First-principles data

MoW₃ [No. 65] was studied in r²SCAN+rVV10, where its formation enthalpy equals 0.00 eV/atom. Within optPBE-vdW, V6RuCo [Pm-3] is found to have a formation enthalpy of -0.22 eV/atom. GeMg₂Pd₂Sn₃Sr₂ [No. 5] was studied in r²SCAN, where its formation enthalpy equals -0.61 eV/atom. Within GGA-PBEsol, KInS3 [Cmc21] is found to have a formation enthalpy of -0.47 eV/atom. TiNbGa6 [P4/mmm] was studied in WC, where its formation enthalpy equals -0.39 eV/atom. Cd₃Mg₂STe₄ [No. 160] was studied in GGA-PBEsol, where its formation enthalpy equals -0.62 eV/atom. Within GGA-PBEsol, Sr2HFCl2 [P-4m2] is found to have a formation enthalpy of -2.48 eV/atom. Within GGA-PBEsol, Al₅As₄Ga₃Sb₄ [No. 160] is found to have a formation enthalpy of -0.21 eV/atom. Within optB88-vdW, Zr2Se [P63/mmc] is found to have a formation enthalpy of -0.91 eV/atom. Within GGA-PBEsol, La3CoSn [Pm-3m] is found to have a formation enthalpy of -0.45 eV/atom. strontium metaplumbate [No. 12] was studied in SevenNet-l3i5+D3(BJ) (machine-learned potential), where its formation enthalpy equals -1.78 eV/atom. In the lab, SrPbO3 (Pnma) shows a formation enthalpy of -949.4 kJ/mol (powder, 298.15 K, isoperibol solution calorimetry in 6M HCl). Within TM, HfInIrMg [No. 216] is found to have a formation enthalpy of -0.47 eV/atom.